formula, symmetry, case, functional, result, expt.
B₂AsP, "Pna2₁, no. 33", -, HSE06 with spin-orbit coupling, minimum direct gap minus fundamental gap from HSE06 with spin-orbit coupling 0.00 eV; SOC-induced band gap narrowing (HSE06) 0.04 eV, -
In17PaMo2TcO36, P1, -, r2SCAN, D_calc 7.17 g/cc; energy relative to competing phases 36 meV/atom; E_coh per atom 4.90 eV per atom, -
patronite vanadium tetrasulphide, "C2/c, no. 15", -, r2SCAN+rVV10, volume per atom 21.0 Å3/atom, volume 20.99 Å³/atom (diffraction)
Al₈Ge, "I4/mmm, no. 139", -, r2SCAN, formation enthalpy 0.07 eV per atom, -
BaSiTeO₆, "P312, no. 149", -, r2SCAN+rVV10, magnetic moment 0.00 μB per atom, -
Ni₂CoH, "P3̄m1, no. 164", -, r2SCAN, largest atomic magnetic moment 2.04 μB; saturation magnetisation μ_0M_s 0.97 T; Fermi-level spin polarization magnitude 70 %; min(E_non-FM) − E_FM 15 meV per magnetic atom, -
TiSi₂O₆, "Pbca, no. 61", -, r2SCAN, D_calc 3.19 g/cc; energy relative to competing phases 28 meV/atom; E_coh per atom 6.52 eV per atom, -
GaRuLa₄Te₂, "R3̄m, no. 166", (011̄2) face, r2SCAN, γ_surf 0.69 J/m², -
Ti₈In₂N₇, "P6̄m2, no. 187", "neutral indium vacancy defect, In-rich chemical potentials", LDA, defect formation enthalpy ΔH_f 1.14 eV, -
YKGeS₃, "Pnma, no. 62", -, r2SCAN+rVV10, shear modulus μ 19 GPa; Young's modulus (Y) 48 GPa, -
Cu16Ga16TeSe16S15, P2, -, r2SCANh, calculated VBM–CBM gap 1.59 eV, -
ordered Hg₀.₇₅Cd₀.₂₅O, "C2, no. 5", -, r2SCAN+rVV10, volume per atom 15.3 Å3/atom, -